{"formula": "HfPd2In", "sg": "Fm-3m", "xc": "HISS", "theoretical energy band gap [eV]": 0.00, "measured": "band gap 0 eV (Heusler, a metal, no gap)"}
{"formula": "orthorhombic Tl3VSe2S2", "sg": "Fmm2", "xc": "hybrid DFT (HSE06)", "theoretical energy band gap [eV]": 2.32}
{"formula": "rhombohedral Ca2LaBiO6", "sg": "R-3", "xc": "HISS", "theoretical energy band gap [eV]": 4.97}
{"formula": "CuAu-ordered CuGaS2", "sg": "P-4m2", "xc": "DFT-PBEsol", "theoretical energy band gap [eV]": 0.50, "measured": "CuGaS2 (I-42d): band gap 2.5 eV (10 K, free-exciton photoluminescence)"}
{"formula": "tetragonal Pt5Pd", "sg": "P4/mmm", "xc": "HSEsol", "theoretical energy band gap [eV]": 0.00}
{"formula": "triclinic MnC2N2S2", "sg": "P-1", "xc": "MN15", "theoretical energy band gap [eV]": 5.37, "measured": "MnC2N2S2 (C2/m): band gap 4.2 eV (powder, diffuse reflectance)"}
{"formula": "monoclinic Cs3KRb2Au3Br3", "sg": "Cm", "xc": "CAM-B3LYP", "theoretical energy band gap [eV]": 5.86}
{"formula": "Ti4AuC2Sb", "sg": "P-6m2", "xc": "vdW-DF-cx", "theoretical energy band gap [eV]": 0.00}